Calculations on Zn3MgS3Te (No. 156) with LAK yield a conduction-band effective mass of 0.23 mₑ.
With DFT (LDA), we obtain for Pt3PbCaO8 (No. 160) (-1.5% uniaxial deformation along [11-20]) a mean strain normal to the load axis of 0.583 %.
With DFT-PBE, we obtain for CoFe2Mn (No. 10) ((001) plane strained biaxially by -1%) a volume per atom of 11 Å³/atom.
With rev-vdW-DF2, we obtain for AlB3N4 (No. 187) (pressure: 2 GPa) a computed band gap of 2.1 eV.
Calculations on Pd (-0.5% uniaxial deformation along [111]) with DFT-PBE yield a computed band gap of 0.0 eV. In experiments on unstrained Pd (Fm-3m), the band gap is 0 eV (a metal, no gap).
Calculations on Pb2SeTe (No. 160) with DFT-PBEsol yield a crystal density of 6.476 g/cm3, a mean nearest-neighbour distance of 2.935 angstrom, an a of 4.306 angstrom, a c of 29.74 angstrom and a mean bond length between the Pb site and its 4 nearest neighbours of 3.052 angstrom.
With DFT-PBEsol, we obtain for Cd3HgS4 (No. 6) (pressure: 4.5 GPa) a volume per atom of 23 Å³/atom.
With PET-OMAD-S (machine-learned potential), we obtain for Sn4SSeTe2 (No. 12) a volume per atom of 28 Å³/atom.
With MACE-MPA-0 (machine-learned potential), we obtain for HfZr2Ti2O10 (R-3m) (remark: without LO-TO splitting) a maximum zone-center phonon frequency (no LO-TO splitting) of 654 cm^-1.
Calculations on Pt2GeSi (P21/m) (+1.5% biaxial strain in the (010) plane) with DFT-PBEsol yield an electronic DOS in a window of about ±0.2 eV centered on the Fermi energy of 0.257 states/eV per atom, an elastic strain energy of 4.437 meV atom⁻¹ and an average in-plane normal stress (+ tensile, − compressive) of 3.138 GPa.
Calculations on Co4ZrSrGe4 (No. 12) ((010) plane strained biaxially by +2.25%) with SevenNet-l3i5 (machine-learned potential) yield an elastic strain energy of 7.994 meV atom⁻¹ and an average in-plane normal stress (+ tensile, − compressive) of 3.458 GPa.
Calculations on ZnCdO2 (No. 166) (pressure: 12 GPa) with HSEsol yield a computed minimum direct band gap of 1.792 eV.
With DFT-PBE, we obtain for CuAgO2 (No. 12) ((001) plane strained biaxially by -3%) a volume per atom of 13 Å³/atom. As measured, unstrained CuAgO2 (R-3m) has a volume of 12.39 Å³/atom (diffraction).
With DFT-PBE, we obtain for SnAu2Ag (No. 216) a crystal density of 13.04 g/cm3, a mean nearest-neighbour distance of 2.950 angstrom, an a of 6.812 angstrom and a mean bond length between the Au site and its 8 nearest neighbours of 2.950 angstrom.
With optB88-vdW, we obtain for tetragonal Ta5Si3 (remark: doubtful: it includes the strain energy of another functional's geometry) a formation enthalpy of -0.5 eV per atom. In the lab, Ta5Si3 (I4/mcm) shows a formation enthalpy of -439 kJ/mol, or -0.569 eV/atom (powder, Knudsen effusion or EMF measurements).
Calculations on H2TeO4 (P212121) (-2.25% biaxial strain in the (001) plane, other dimensions held) with rev-vdW-DF2 (remark: doubtful) yield a direction-averaged hole mass mh (harmonic mean) of 4.922 mₑ.
With DFT-PBE, we obtain for a sheet of GeSb2Te4 (remark: doubtful) a VBM depth below vacuum of 4.6 eV.
Calculations on La2IrIn8 (P4/mmm) (+3.6% biaxial strain in the (001) plane) with CHGNet 0.3.0 (machine-learned potential) yield an elastic strain energy of 6.057 meV atom⁻¹ and an average in-plane normal stress (+ tensile, − compressive) of 1.099 GPa.
With DFT-PBE, we obtain for SnZnO3 (No. 62) a crystal density of 6.723 g/cm3, a mean nearest-neighbour distance of 2.037 angstrom, an a of 5.381 angstrom, a b of 7.933 angstrom, a c of 5.371 angstrom and a minimum nearest-neighbour distance for Sn of 2.057 angstrom.
With DFT-PBE, we obtain for SiC7 (No. 215) ((001) plane strained biaxially by +1.6%) a crystal density of 3.279 g/cm3, a mean nearest-neighbour distance of 1.645 angstrom, a shortest C nearest-neighbour distance of 1.624 angstrom, a maximum first-shell C–neighbour separation r_max of 1.777 angstrom and a perpendicular strain ε⊥ along the (001) normal of -0.634 %.
With CHGNet 0.3.0 (machine-learned potential), we obtain for Sn4Cd3MgO8 (No. 156) (remark: without LO-TO splitting) a maximum zone-center phonon frequency (no LO-TO splitting) of 445 cm^-1.
With MACE-MPA-0 (machine-learned potential), we obtain for Li4NbO4 (I4/m) (+0.5% uniaxial strain along [100]) a volume per atom of 11 Å³/atom.
Calculations on SnGe2SiO8 (No. 10) (+1% equibiaxial strain in (001), other strain components zero) with MACE-MPA-0 (machine-learned potential) yield an elastic strain energy of 3.131 meV atom⁻¹ and an average in-plane normal stress (+ tensile, − compressive) of 4.918 GPa.
With PET-MAD-S 1.6+D3(BJ) (machine-learned potential), we obtain for Hg2Mg5SeTe6 (No. 44) a minimum optical phonon frequency ω_min at the Γ point (imaginary modes negative) of 18.32 cm^-1.